| Crystal | Symmetry | System | Method | Remark | Result | experiment |
|---|---|---|---|---|---|---|
| RhSn2 | I4/mcm | - | MS-B86bl | - | volume per atom 20 Å3/atom | volume 19.25 Å³/atom (diffraction) |
| In₅CuY | P4/mmm, tetragonal | - | r²SCAN+SOC | - | average DOS within approximately ±0.2 eV of the Fermi level 0.375 states/eV per atom | - |
| ordered In₀.₂₅Al₀.₇₅Sb | P3m1, trigonal | +2% biaxial strain in the (11-20) plane | HSE06 | - | calculated minimum direct band gap 1.097 eV; strain energy 8.294 meV atom⁻¹; average in-plane normal stress (+ tensile, − compressive) 2.126 GPa | - |
| Sr4CaTe5 | I4/mmm | - | RS-DDH | - | calculated band-gap energy 2.7 eV | - |
| VP | I4₁md, tetragonal | - | LDA | - | volume per atom 13 Å3/atom | VP (P63/mmc): volume 13.62 Å³/atom (diffraction) |
| Zr₂GeSiO₈ | I-4, tetragonal | - | r²SCAN | without LO-TO splitting | highest optical phonon frequency at Γ 858 cm⁻¹ | - |
| AgBaSeF | P4/nmm, tetragonal | - | r²SCAN | without LO-TO splitting | highest optical phonon frequency at Γ 268 cm⁻¹ | - |
| ordered CGe₀.₅Si₃.₅ | R3m, rhombohedral | - | r²SCAN | - | volume per atom 16 Å3/atom | - |